Computed values

GW (G₀W₀@HSE06) predicts that ScSb3S6 (R-3) has a calculated bandgap of 2.9 eV.
LDA predicts that Ag2CdGeTe2Se2 (C2) (+1.5% biaxial strain in the (100) plane, other dimensions held) (remark: doubtful: the gap is so narrow that the bands may be crossed or inverted) has a calculated bandgap of 0.0 eV.
vdW-DF3-opt2 predicts that Ba2LiAuAs2 (P-6m2) (ε_biax = +1% in the (10-10) plane) has a calculated bandgap of 0.0 eV.
GGA-PBEsol predicts that CuInTe2 (I-42d) (remark: doubtful: the gap is so narrow that the bands may be crossed or inverted) has a calculated bandgap of 0.0 eV. In experiments on it, the band gap is 0.95 eV.